Q: What does rVV10 give for Cd3MgSe4 (R3m)?
A: The electron effective mass is 0.07 mₑ.

Q: What does r2SCAN give for HfS4V (I-4) (↑↓↑↓ spin stacking of (101) planes)?
A: The largest single-site spin moment (m_max) is 0.972 μB.

Task: estimate the r2SCAN+D3(BJ)-ATM result for In2Rh (Pnma).
Answer: enthalpy of formation -0.41 eV atom⁻¹

Task: estimate the LDA+SOC result for BiNi3 (I4/mmm).
Answer: mean density of states in a window of roughly ±0.2 eV centred on E_F 0.887 states/eV per atom

Task: estimate the HSE06 result for Lu2SSe2 (C2/m) (C2/m atomic arrangement).
Answer: ΔE relative to the Immm configuration -18.41 meV/atom

Task: estimate the SevenNet-l3i5 (machine-learned potential) result for Zr3Co3Zn2Hg (Amm2) (-1.5% biaxial strain in the (001) plane).
Answer: strain energy 2.244 meV/atom and mean in-plane stress (negative in compression) -1.576 GPa

Q: What does HSE06 give for MgS (magnesium sulfide) (F-43m)?
A: The theoretical E_g (direct) is 4.524 eV.

Task: estimate the BEEF-vdW result for stannite-type copper cadmium tin selenide.
Answer: volume per atom 26.1 Å^3/atom
As measured, it has a volume of 24.26 Å³/atom (diffraction).

Q: What does MACE-MPA-0+D3(BJ) (machine-learned potential) give for C8H4Cl2N2 (C2/c) (under 4 GPa)?
A: The volume per atom is 10.5 Å^3/atom.
Experiment gives C8H4Cl2N2 (C2/c) at ambient pressure a volume of 12.25 Å³/atom (120 K, diffraction).

Q: What does MACE-MPA-0 (machine-learned potential) give for Hf2TiIrO8 (C2/m) (-3% biaxial strain in the (001) plane)?
A: The strain energy is 16.34 meV/atom and the mean in-plane stress (negative in compression) is -7.206 GPa.

Q: What does PBEsol give for HfNbSn2TaZr (C2)?
A: The volume per atom is 20.5 Å^3/atom.

Task: estimate the rev-vdW-DF2 result for PtS4V (P2/m) (at the lattice parameters of NbPtS4).
Answer: mean distance to the closest neighbouring atom 2.398 Å and mean bond length between the V site and its 6 nearest neighbours 2.404 Å

Task: estimate the PET-MAD-S 1.6 (machine-learned potential) result for AsGaIn4N4 (I-4m2).
Answer: enthalpy of formation -0.13 eV atom⁻¹

Q: What does r2SCAN give for Ta5NbMo6 (Immm) (-3% biaxial strain in the (100) plane)?
A: The theoretical band gap is 0.00 eV.

Task: estimate the PBEsol result for HfTi3CrC5 (R3m).
Answer: volume per atom 10.0 Å^3/atom

Task: estimate the r2SCAN-L result for AsBi5Ga6 (C222) (remark: doubtful: it includes the strain energy of another functional's geometry).
Answer: enthalpy of formation -0.05 eV atom⁻¹

Task: estimate the PET-OMAD-S (machine-learned potential) result for Be3Se4Te2Zn3 (P3m1).
Answer: elastic tensor component C44 29.00 GPa, Hill-averaged Poisson ratio 0.282, longitudinal wave velocity of the polycrystalline aggregate 4.503 km s⁻¹, transverse sound velocity v_t of the polycrystalline aggregate 2.483 km s⁻¹ and Debye temperature from elastic wave velocities 296.6 K

Q: What does HSE06 give for SrLaGaO4 (strontium lanthanum gallate) (I4mm) (at the lattice parameters of SrLaAlO4)?
A: The theoretical E_g (direct) is 4.995 eV and the orientationally averaged effective hole mass (harmonic average) is 0.811 mₑ.

Q: What does DD-r2SCANH give for CsScMnBr6 (P312)?
A: The theoretical band gap is 5.75 eV.

Task: estimate the PBEsol result for FeMg5Y3 (P-62m) (at the lattice parameters of Y3FeIn5).
Answer: theoretical band gap 0.00 eV

Task: estimate the r2SCAN result for RbAg2AuS2 (C2/c).
Answer: orientationally averaged effective hole mass (harmonic average) 0.547 mₑ

Q: What does r2SCAN give for Y4Co2InGa3 (Cm) (-1.5% uniaxial strain along [010])?
A: The longest Co–neighbour distance in the first coordination sphere is 3.059 Å.

Task: estimate the r2SCAN result for AgScSrTe3 (Cmcm).
Answer: mass per unit volume 5.851 g/cm^3, mean distance to the closest neighbouring atom 2.894 Å, lattice parameter a 4.349 Å, lattice parameter b 14.55 Å, cell parameter along the c axis 11.18 Å and d_min(Ag–any atom) 2.745 Å

Q: What does HSE06+D3 give for ClGeH2I (Pna21)?
A: The theoretical band gap is 4.69 eV.